Calculated properties

According to PET-OMat-S (machine-learned potential), AlLa₃B (Pm-3m) has an atomic volume of 29.5 A^3/atom.
At the DFT (LDA) level, Pb₂RbKO₃ (R-3m) shows an atomic volume of 22.0 A^3/atom.
According to DFT (LDA), HfBaN₂ (R3m) (+2.4% (0001) biaxial strain) has an atomic volume of 19.4 A^3/atom.
At the LAK level, Os (P63/mmc) shows an atomic volume of 14.3 A^3/atom. In experiments on it, the volume is 13.98 Å³/atom (diffraction).
At the DFT-PBEsol level, Ge2Si (P3m1) shows an atomic volume of 21.9 A^3/atom.
At the DFT-PBE level, PdNi₂Co (Cmmm) shows an atomic volume of 12.2 A^3/atom.
At the MACE-MPA-0 (machine-learned potential) level, double perovskite NbLuBa₂O₆ shows an atomic volume of 15.1 A^3/atom.
At the MACE-MPA-0 (machine-learned potential) level, RuNbO4 (Cmmm) (+1.2% uniaxial strain along [010]) shows an atomic volume of 11.8 A^3/atom.
At the DFT-PBEsol level, Gd₂CF₂ (P-3m1) shows an atomic volume of 15.1 A^3/atom.
According to DFT-PBEsol, KC (F-43m) (remark: doubtful) has an atomic volume of 32.6 A^3/atom. In the lab, KC (C2/m) shows a volume of 32.07 Å³/atom (diffraction).
According to rev-vdW-DF2, BiAgNCl (R3m) (at 2 gigapascals) has an atomic volume of 19.0 A^3/atom.
At the MACE-MPA-0 (machine-learned potential) level, orthorhombic perovskite magnesium metagermanate shows an atomic volume of 9.5 A^3/atom. As measured, MgGeO3 (C2/c) has a volume of 10.88 Å³/atom (293 K, diffraction).